| Compound | Space group | Case | Method | Result | measured |
|---|---|---|---|---|---|
| Cu2ZnI2Cl4 | P2 | - | r2SCAN+rVV10 with independent particles and HSE06's gap | electronic permittivity by independent particles 19.61; spread of the onset of absorption between polarisations 2.46 eV; limiting solar efficiency of a film 500 nm thick 16.7 % | - |
| CaCoH3 | Pm-3m | - | DFT (PBEsol) | energy of formation -0.50 eV per atom | - |
| Ba2Bi3 | Immm | - | DFT (PBEsol) | mean linear thermal expansion at 300 K in the full quasi-harmonic approximation by PBEsol 20.9 10⁻⁶/K; share of the other modes' expansion at 300 K that stiffening modes cancel, by PBEsol 0.0 %; adiabatic warming under pressure at 300 K by PBEsol 14.9 K/GPa | - |
| half-Heusler YPtSb | - | - | r2SCAN+rVV10 | volume 23.5 Å³ per atom | volume = 23.05 Å³/atom (diffraction) |
| Li2Ni5ZnAl2 | R3m | - | PET-OMat, quasi-harmonic to first order (on a structure that the potential relaxed and DFT didn't) | mean linear thermal expansion at 300 K by a learned potential 14.5 10⁻⁶/K; mean linear thermal expansion from 300 to 1000 K by a learned potential 15.9 10⁻⁶/K; mean Grüneisen parameter at 300 K by a learned potential 1.71; thermal expansion along a at 300 K by a learned potential 14.7 10⁻⁶/K; thermal expansion along b at 300 K by a learned potential 14.7 10⁻⁶/K; thermal expansion along c at 300 K by a learned potential 14.3 10⁻⁶/K | - |
| LiLuTl2 | P4/mmm | - | isotropic Eliashberg theory in PBEsol, with spin-orbit coupling | superconducting temperature by isotropic Eliashberg theory, with spin-orbit coupling 0.4 K | - |
| ScNi4Be8 | I4/mmm | - | r2SCAN meta-GGA | volume 10.0 Å³ per atom | - |
| AcBiBr | Cmcm | - | vdW-DF3-opt2 | density 8.03 g/cm³; states at Fermi level 0.11 per eV per atom | - |
| Zr3Pb | I4/mmm | - | r2SCAN meta-GGA | net moment 0.00 μB per atom | - |
| HfTi4Ta | P6/mmm | - | PET-OMAD, Reuss's bound at 300 K (on a structure that the potential relaxed and DFT didn't) | Reuss bulk modulus at 300 K by a learned potential 113 GPa | - |
| CaTh(PO4)2 | Pc | - | r2SCAN meta-GGA | density 5.29 g/cm³; energy above competing phases 13 meV/atom; cohesive energy 6.33 eV/atom | CaTh(PO4)2 (brabantite, monazite type, P21/c): density = 5.26 g/cm³ (X-ray density, unheated natural mineral, X-ray diffraction) |
| LaRhCd | P-62m | - | r2SCAN, from the Fermi surface | mean plasma frequency 3.36 eV | - |
| KLaNb4O12 | Pm | - | r2SCAN meta-GGA | volume 13.8 Å³ per atom | - |
| Mg4HgO5 | R-3m | temperature: 300 | r2SCAN meta-GGA | lattice thermal conductivity in its best direction at 300 K by the Boltzmann equation in r2SCAN 20.75 W/(m K); mean lattice thermal conductivity with one isotope of each element at 300 K by the Boltzmann equation in r2SCAN 16.97 W/(m K); share of the heat-carrying phonons' scattering that is by four-phonon collisions at 300 K by the Boltzmann equation in r2SCAN 9 %; free path beyond which half of the heat is carried at 300 K by the Boltzmann equation in r2SCAN 22.3 nm | - |
| Ba3Ge4 | C2/m | - | r2SCAN meta-GGA | net moment 0.00 μB per atom | - |
| Cu2AuTaSe4 | P-42m | - | r2SCAN meta-GGA | volume 24.4 Å³ per atom | - |
| Ba2Al2I | P63/mmc | - | r2SCAN meta-GGA | phonon-limited resistivity at 300 K along the best direction in r2SCAN 73.60 μΩ cm | - |
| Sc2Cd6SnC | R-3m | - | DFT (PBEsol) | energy of formation -0.19 eV per atom | - |
| BaSiS3 | P-1 | - | r2SCAN meta-GGA | energy of formation -1.55 eV per atom | - |
| Pb3SnSe3Br2 | P3m1 | - | r2SCAN+rVV10 | volume 30.5 Å³ per atom | - |
| CuBe2B | Fm-3m | - | r2SCAN meta-GGA | density 4.71 g/cm³; cohesive energy 4.09 eV/atom; states at Fermi level 0.192 per eV per atom | - |
| YbNiZn | P-62m | - | DFT (PBE) | energy of formation -0.34 eV per atom | - |
| LaO(IO3) | Cc | - | r2SCAN, of the electrons alone, at long wavelengths | birefringence 0.074; refractive index 2.102 | - |
| Cs2PbGeBr6 | P21/m | - | HSE06 hybrid DFT | calculated least direct gap 3.86 eV | - |
| PbBr4 | C2/m | - | r2SCAN meta-GGA | density 4.60 g/cm³; cohesive energy 2.23 eV/atom | - |
| CoInO3 | R3c | - | r2SCAN+U | volume 10.3 Å³ per atom | - |
| Ti3WC4 | R-3m | - | anisotropic Eliashberg theory in PBEsol | superconducting temperature by anisotropic Eliashberg theory 5.2 K | - |
| B2 ScPt | Pm-3m | - | DFT (PBEsol) | resistivity at 300 K 19.3 μΩ cm | - |
| LiZn2 | I4/mmm | - | r2SCAN meta-GGA | volume 13.8 Å³ per atom | - |
| BiCu2SbSe4 | Pmn21 | - | r2SCAN meta-GGA | volume 27.9 Å³ per atom | - |
| K2SrBe2H8 | R-3m | - | r2SCAN+rVV10 | density 2.02 g/cm³; energy above competing phases 18 meV/atom; cohesive energy 2.77 eV/atom | - |
| AlPO4 | C2221 | - | r2SCAN+rVV10 | lowest optical vibration at Γ 64 cm⁻¹; highest vibration at Γ, with the longitudinal shift 1253 cm⁻¹ | - |